Computed values

Crystal & Symmetry & Case & Method & Remark & Result & experimental value \\
\hline
BiNbO4 & C2/c & +1% biaxial strain parallel to (001) & DFT (r2SCAN) & - & volume 13.3 Å^3/atom & unstrained BiNbO4 (P-1): volume 13.55 Å³/atom (diffraction) \\
CsNO3 & R32 & - & DFT-LDA & without LO-TO splitting & highest-frequency Γ mode without LO–TO splitting 1396 cm⁻¹ & - \\
SrGeSO6 & P312 & - & DFT (PBEsol) & - & static dielectric constant ε_0 10.6 & - \\
Na2PbGeSe4 & Cm & - & DFT (r2SCAN) & - & volume 25.5 Å^3/atom & - \\
TaMoRh6 & P-6m2 & - & DFT (r2SCAN) & - & lattice constant a 5.481 Å; c-axis lattice parameter 4.370 Å; crystal density 13.06 g/cm³; average nearest-neighbor distance ⟨d_NN⟩ 2.695 Å & - \\
gamma-InSe & - & ε_[11-20] = -1.6%, uniaxial & r2SCANh & - & calculated minimum direct energy gap 1.364 eV & unstrained InSe (rhombohedral, R3m): smallest direct gap 1.35 eV \\
Ba8Ni3Pt & R-3m & - & HISS & - & electronic density of states near the Fermi level (within about 0.4 eV) 0.541 states/eV per atom; mixing energy relative to Ba2Pt and Ba2Ni in the R-3m structure 1.257 meV atom⁻¹ & - \\
NaAlS2 & C2/c & - & MACE-MPA-0 (machine-learned potential) & - & K_0 26 GPa & - \\
HfGeN2O & I4mm & at the lattice parameters of HfZrN2O & DFT-LDA & - & electronic density of states near the Fermi level (within about 0.2 eV) 0.064 states/eV per atom & - \\
gamma-GaSe & R3m & shear strain of +1.5% between the [11-20] and [1-100] directions & r2SCAN+D3(BJ) & - & lowest optical phonon frequency at Γ (imaginary shown as negative) 59.22 cm⁻¹ & - \\
ordered Si0.75Ge0.25SSe & P1 & - & PET-OMat-S (machine-learned potential) & - & Hill shear modulus 13.81 GPa; polycrystalline Young's modulus (Hill) 33.60 GPa; maximum zone-centre phonon frequency ω_max of the modelled cell 504.5 cm⁻¹; mixing energy relative to GeSSe and SiSSe in the Cc structure -1.861 meV atom⁻¹; Poisson's ratio from the Hill-averaged bulk and shear moduli 0.217; polycrystalline P-wave velocity 3.468 km s⁻¹ & - \\
BeAg2SiS4 & I-4 & - & PET-OMAD-S (machine-learned potential) & - & lowest optical phonon frequency at Γ (imaginary shown as negative) 38.19 cm⁻¹; mean phonon thermal conductivity κ_ph at a temperature of 300 K 1.707 W/m-K; in-plane (⊥ c) lattice thermal conductivity at room temperature 1.748 W/m-K; c-axis component of the lattice thermal conductivity tensor at room temperature 1.623 W/m-K; Tr(κ_L)/3 at room temperature with zero isotopic mass variance 1.715 W/m-K & - \\
CsAuMgTe2 & Cmme & +3% biaxial strain parallel to (010) & hybrid DFT (HSE06) & - & lattice constant a 7.205 Å; lattice parameter b 15.10 Å; c-axis lattice parameter 7.047 Å; crystal density 5.278 g/cm³; average nearest-neighbor distance ⟨d_NN⟩ 2.939 Å; distance from tellurium to the closest atom in its first coordination shell 2.599 Å & - \\
CdTiN2 & R-3m & at the lattice parameters of CdHfN2 & hybrid DFT (HSE06) & - & calculated minimum direct energy gap 2.044 eV & - \\
Sr2CdO3 & Immm & - & DFT (r2SCAN) & doubtful & m_h* (harmonic average over directions) 1.175 m0 & - \\
Sc2CoIn & P4/mmm & - & DFT (r2SCAN) & - & total magnetic moment per atom 0.24 μ_B/atom & - \\
Ba6SeTe3S2 & C2 & - & DFT (r2SCAN) & - & calculated minimum direct energy gap 2.181 eV & - \\
Rb4ClBr3 & Pm-3m & - & DFT (PBEsol) & - & lowest optical phonon frequency at Γ (imaginary shown as negative) 32.18 cm⁻¹ & - \\
HfTeS4 & C2/m & - & rVV10 & doubtful & conduction-band effective mass 0.21 m0 & - \\
Cu2MoBr6 & R-3 & - & DFT-LDA & doubtful: it includes the strain energy of another functional's geometry & E_f -0.66 eV per atom & - \\
Sb4AlP4As & I-4m2 & - & DFT (r2SCAN) & without LO-TO splitting & highest-frequency Γ mode without LO–TO splitting 420 cm⁻¹ & - \\
PbBiO2F & P21/m & - & DFT (PBEsol) & without LO-TO splitting & highest-frequency Γ mode without LO–TO splitting 466 cm⁻¹ & - \\
Mo2H & I41/amd & - & PET-MAD-S 1.6 (machine-learned potential) & - & E_f 0.11 eV per atom & - \\
Hf3MoIr2 & Cmmm & - & DFT (PBEsol) & - & K_0 212 GPa & - \\
Sr3SiO & Imma & - & DFT (PBEsol) & - & Hill shear modulus 23.03 GPa; polycrystalline Young's modulus (Hill) 60.08 GPa; Poisson's ratio from the Hill-averaged bulk and shear moduli 0.304; polycrystalline P-wave velocity 4.465 km s⁻¹; speed of sound (shear waves, polycrystal) 2.368 km s⁻¹; θ_D from elastic constants 270.1 K & - \\
BaIrSnO6 & P312 & - & rev-vdW-DF2 & not the ground state & volume 15.9 Å^3/atom & - \\
RbK2OCl & P4/mbm & - & DFT (r2SCAN) & - & volume 27.8 Å^3/atom & - \\
BaMgS2O8 & R-3 & +1.2% biaxial strain parallel to (10-10) & DFT (r2SCAN) & - & static dielectric constant ε_0 7.8 & - \\
FeAu7 & Fm-3m & - & DFT (r2SCAN) & not the ground state & crystal density 17.41 g/cm³; average nearest-neighbor distance ⟨d_NN⟩ 2.892 Å; lattice constant a 8.180 Å; mean distance d_avg of the 12 nearest atoms from the Au site 2.892 Å & - \\
WMo2S4Te2 & Cm & +2% strain along [010], no Poisson relaxation & PET-OMat-S+D3(BJ) (machine-learned potential) & - & lowest optical phonon frequency at Γ (imaginary shown as negative) 85.69 cm⁻¹ & - \\
pyrite-type SiN2 & - & ε_[111] = +1%, uniaxial & N12 & without LO-TO splitting & highest-frequency Γ mode without LO–TO splitting 1018 cm⁻¹ & - \\
Ca2PdIn & P4/mmm & - & DFT (PBEsol) & without LO-TO splitting & highest-frequency Γ mode without LO–TO splitting 213 cm⁻¹ & - \\